Simulation summary

compound & symmetry & method & formation energy [eV/atom] & observed \\
\hline
KBiHgSe$_{3}$ & Cmcm, no. 63 & r²SCAN+rVV10 & -0.66 & - \\
YAlGeO$_{5}$ & Pbam, no. 55 & r²SCAN & -3.02 & - \\
ordered PbZr$_{0.5}$Ti$_{0.5}$O$_{3}$ & P4mm, no. 99 & r²SCAN & -2.62 & - \\
YInTe & P4/nmm & r²SCAN+rVV10 & -1.03 & - \\
Cs$_{2}$S$_{2}$O$_{7}$ & P1, no. 1 & PBEsol & -1.77 & - \\
NaAs$_{4}$O$_{6}$Cl & C2/m, no. 12 & r²SCAN+rVV10 & -1.41 & - \\
ZrH$_{2}$ & R$\bar{3}$m, no. 166 & r²SCAN & -0.63 & ZrH2 (I4/mmm): formation enthalpy = -169 kJ/mol (single crystal, 298 K) \\
Na$_{2}$Al$_{4}$O$_{7}$ & P$\bar{3}$1m, no. 162 & r²SCAN+rVV10 & -3.00 & - \\
KHgPb & P6$_{3}$/mmc, no. 194 & r²SCAN & -0.20 & - \\
K$_{2}$NiP & P$\bar{6}$m2, no. 187 & r²SCAN & -0.36 & - \\
SbBO$_{3}$ & Cc, no. 9 & r²SCAN & -1.94 & - \\
TlP2N3F2 & P321 & r²SCAN & -1.21 & - \\
BaAs3 & C2/m & r²SCAN+rVV10 & -0.80 & - \\
RhTeBr & C2/m, no. 12 & r²SCAN+rVV10 & -0.54 & - \\
NSF$_{3}$ & P6$_{3}$mc, no. 186 & r²SCAN+D4 & -0.92 & - \\
LiScO2 & I41/amd & HSE06 & -3.13 & - \\
RbBaZrNbO$_{6}$ & F$\bar{4}$3m, no. 216 & r²SCAN & -3.17 & - \\
Zr$_{5}$AlSn$_{3}$ & P6$_{3}$/mcm, no. 193 & r²SCAN & -0.66 & - \\
Li2Tl & Cmcm & r²SCAN & -0.28 & - \\
LiCdBS$_{3}$ & P1, no. 1 & r²SCAN & -0.84 & - \\
Y$_{2}$H$_{2}$O & P$\bar{3}$m1, no. 164 & r²SCAN & -1.73 & - \\
Ni$_{11}$P$_{5}$ & R3, no. 146 & r²SCAN & -0.40 & - \\
Mo2In7C & P-3m1 & r²SCAN & 0.03 & - \\
TaS$_{2}$ & P6$_{3}$/mmc, no. 194 & LDA & -1.16 & formation enthalpy = -354 kJ/mol (powder, Kubaschewski's thermochemical tables) \\
Cs2TeSe4 & C2/m & r²SCAN+rVV10 & -0.78 & - \\
CdSb$_{2}$O$_{6}$ & P$\bar{3}$1m, no. 162 & PBE & -1.32 & - \\
Hf2ReRh & Fm-3m & PBEsol & -0.65 & - \\
Na$_{2}$GeSe$_{3}$ & Cmc2$_{1}$, no. 36 & r²SCAN+rVV10 & -0.84 & - \\
Rh2CoSn & I4/mmm & r²SCAN & -0.27 & - \\
NaInI$_{4}$ & I$\bar{4}$, no. 82 & r²SCAN+rVV10 & -0.85 & - \\
KTe$_{3}$ & Pmmn, no. 59 & r²SCAN+rVV10 & -0.45 & - \\
InOOH-type ScO(OH) & - & optB86b-vdW & -2.75 & ScO(OH) (orthorhombic): formation enthalpy = -1093.3 kJ/mol (298 K) \\